Ni2CoFeB2 (Fmm2) (-1.2% uniaxial strain along [010]) was studied in DFT (PBEsol), where its volume equals 8.5 Å³ per atom.
TlNaSb2Se4 (C2/m) was studied in PBE+D3, where its E_f equals -0.55 eV per atom.
TaBiSn2O6 (P4/mmm) (on the lattice of Pb2BiTaO6) was studied in r2SCAN meta-GGA, where its density of states N(E) averaged over approximately EF ± 0.2 eV equals 0.200 states/eV per atom.
InAl2P3 (P3m1) (on the lattice of InAl2As3) was studied in DFT (PBEsol), where its arithmetic mean of the Voigt and Reuss shear moduli equals 38.19 GPa, its VRH Young's modulus equals 90.23 GPa, its elastic stiffness c11 equals 102.8 GPa, its elastic stiffness c12 equals 22.21 GPa and its elastic stiffness c13 equals 15.68 GPa.
Within r2SCAN meta-GGA, Nb3Ta3C2As4 (P-3m1) is found to have an a-axis length of 3.307 Å, a c-axis length of 19.71 Å, a D_calc of 10.19 g/cm³ and a mean nearest-neighbour (NN) spacing of 2.455 Å.
Within DFT-LDA, zinc-blende ZrC (F-43m) is found to have an incompressibility of 161 GPa. In the lab, ZrC (Fm-3m) shows a bulk modulus of 223.1 GPa.
ScCu3In2O6 (C2/m) (+1.6% biaxial strain in the (001) plane, other dimensions held) was studied in DFT (PBEsol), where its calculated VBM–CBM gap equals 1.01 eV.
Within DFT (PBE), Cs2Cd3P2Se (P6/mmm) (remark: without LO-TO splitting) is found to have a highest phonon wavenumber at q = 0 (without LO–TO splitting) of 409 cm^-1.
ordered Ta1.5Nb0.5O5 (Pm) was studied in SCAN (remark: doubtful: it includes the strain energy of another functional's geometry), where its E_f equals -3.00 eV per atom.
Within DFT (PBEsol), ordered W0.5Mo0.5 (Cmmm) (+0.8% uniaxial strain along [001]) is found to have a density of states N(E) averaged over approximately EF ± 0.2 eV of 0.551 states/eV per atom and an average vF of 7.606 10⁵ m/s.
Within PET-MAD-S 1.6 (machine-learned potential), Sn2Pt (Fm-3m) (on the lattice of PtGa2) is found to have a longitudinal sound velocity vl (polycrystalline) of 5.529 km/s, a polycrystalline shear wave velocity of 1.844 km/s and an elastic-constant Debye temperature TD of 240.4 K.
Within PBEsol0, zinc-blende CdSe (F-43m) (+1% biaxial strain in the (001) plane) is found to have a calculated minimum direct energy gap of 1.784 eV. Experiment gives unstrained CdSe (zincblende, F-43m) a band gap of 1.7 eV (300 K).
MoCaSr2O6 (I4/m) was studied in DFT (PBEsol), where its volume equals 13.6 Å³ per atom. Measurements on MoCaSr2O6 (P21/c) find a volume of 13.79 Å³/atom (diffraction).
half-Heusler ZnLiN (+0.8% biaxial strain in the (110) plane) was studied in DFT (PBEsol), where its D_calc equals 4.939 g/cm³, its mean nearest-neighbour (NN) spacing equals 2.103 Å, its shortest N–neighbor distance in the first coordination shell equals 2.103 Å, its longest center-to-vertex distance in the N coordination polyhedron equals 2.122 Å and its strain along the (110) plane normal equals -0.431 %. As measured, unstrained ZnLiN (antifluorite type, F-43m) has a density of 4.61 g/cm³.
ScLaS3 (P3m1) was studied in DFT (PBEsol), where its volume equals 22.3 Å³ per atom.
NaCrO2 (C2/m) was studied in MACE-MPA-0 (machine-learned potential), where its volume equals 10.9 Å³ per atom.
Within DFT (PBEsol), Ni5MnCoFe7 (P4mm) (remark: doubtful) is found to have a volume of 10.6 Å³ per atom.
GeSi2N4 (P21/m) (+1% biaxial strain in the (100) plane) was studied in DFT (PBE), where its E(ε) − E(0) equals 2.856 meV per atom and its average in-plane stress (σxx + σyy)/2 (tensile > 0) equals 4.160 GPa.
HfZr4Se10 (R-3m) was studied in MACE-MPA-0 (machine-learned potential), where its elastic stiffness c11 equals 70.80 GPa, its elastic stiffness c12 equals 82.25 GPa, its elastic stiffness c13 equals 77.20 GPa, its elastic stiffness c33 equals 123.2 GPa and its elastic stiffness c44 equals 33.19 GPa.
Within SevenNet-l3i5 (machine-learned potential), AuCs2F4 (I4/mmm) is found to have a volume of 22.4 Å³ per atom.
ordered Hf0.5Ti0.5Si (Pmc21) (+1.5% biaxial strain in the (001) plane) was studied in DFT (PBE), where its a-axis length equals 3.775 Å, its length of lattice vector b equals 5.219 Å, its c-axis length equals 6.664 Å, its D_calc equals 7.146 g/cm³, its mean nearest-neighbour (NN) spacing equals 2.560 Å and its shortest Ti–neighbor distance in the first coordination shell equals 2.659 Å.
Within DFT (PBEsol), Cr2O3 (R-3c) is found to have an a-axis length of 4.847 Å, a c-axis length of 13.74 Å, a D_calc of 5.418 g/cm³, a mean nearest-neighbour (NN) spacing of 1.939 Å, a shortest O–neighbor distance in the first coordination shell of 1.939 Å and a longest center-to-vertex distance in the O coordination polyhedron of 1.999 Å. Experimentally, Cr2O3 (R-3c) has a = 4.959, c = 13.593 Å (powder XRD) and a density of 5.21 g/cm³ (eskolaite, 298 K).
SnPb2GeS6 (Amm2) was studied in DFT (PBE), where its calculated minimum direct energy gap equals 1.244 eV.
Ni2NbHf (P4/mmm) (at 3 GPa) was studied in DFT (PBEsol), where its density of states at the Fermi level equals 1.029 states/eV per atom.
TaBiSr2O6 (R-3) was studied in r2SCAN meta-GGA, where its D_calc equals 7.377 g/cm³, its mean nearest-neighbour (NN) spacing equals 2.131 Å, its a-axis length equals 6.014 Å, its c-axis length equals 14.25 Å and its average distance from the Sr site to its 6 nearest neighbors equals 2.649 Å.
cubic CsPbF3 (Pm-3m) (at 2 GPa) was studied in DFT (PBE), where its directional harmonic mean hole mass ⟨1/mh*⟩⁻¹ equals 0.347 mₑ, its arithmetic mean of the Voigt and Reuss shear moduli equals 17.96 GPa, its VRH Young's modulus equals 47.95 GPa, its elastic stiffness c11 equals 98.31 GPa and its elastic stiffness c12 equals 23.44 GPa.
Within DFT (PBE), face-centered cubic Cu (remark: doubtful) is found to have a D_calc of 8.735 g/cm³. As measured, it has a density of 8900 kg/m³ (300 K).
Within DFT (PBE), ordered Ge2.5Si0.5N4 (Pm) (-2.4% biaxial strain in the (001) plane) is found to have a calculated VBM–CBM gap of 2.73 eV.
Within PET-MAD-S 1.6 (machine-learned potential), delta′-NbN (P63/mmc) is found to have an E_f of -1.34 eV per atom. In experiments on NbN (hexagonal), the formation enthalpy is -56.8 kcal/mol.
In2Pt10CS (Pmmm) (at 6 GPa) was studied in DFT (PBE), where its longest center-to-vertex distance in the In coordination polyhedron equals 2.933 Å and its volume change equals -2.867 %.
Within DFT-LDA, ordered Sn2.5Ge0.5C2 (R3m) is found to have a volume of 17.4 Å³ per atom.
SnPb4Te5 (C2/m) (+1% biaxial strain in the (100) plane) was studied in DFT (PBEsol), where its longest center-to-vertex distance in the Sn coordination polyhedron equals 3.173 Å and its strain along the (100) plane normal equals -0.900 %.